| Crystal | Space group | Case | Method | Remark | Result | observed |
|---|---|---|---|---|---|---|
| Ru4SnN2O | P-6m2 | - | HSE06 | doubtful: it includes the strain energy of another functional's geometry | formation energy from the elements 0.36 eV/atom | - |
| In₂AlAs₂Sb | I-4m2 | at a pressure of 4.5 GPa | r2SCAN | - | atomic volume 26.6 Å3/atom | - |
| InAl₅AsSb₅ | P3m1 | (11-20) biaxial strain, ε = -1.5% | PBEsol+D3 | - | calculated minimum vertical band gap 0.437 eV | - |
| lanthanum fluorosulfide | P6₃/mmc | - | PBEsol+SOC | - | calculated minimum vertical band gap 1.810 eV | LaSF (P4/nmm): band gap 2.71 eV (powder, diffuse reflectance) |